Crystal  Symmetry  Case  Method  Calculated band gap [eV]  measured
HfN  Fm-3m  on the lattice of HfC  BLYP  0.0  unstrained HfN (Fm-3m): band gap = 0 eV (a metal, no gap)
cubic BAs  F-43m  -  SCAN  1.4  band gap = 1.82 eV (zincblende)
hcp Tc  P63/mmc  -  GGA-PBE  0.0  band gap = 0 eV (a metal, no gap)
NaS2Y  No. 166  -  WC  2.1  NaS2Y (R-3m): band gap = 4.01 eV (doped, band edge in photoluminescence excitation)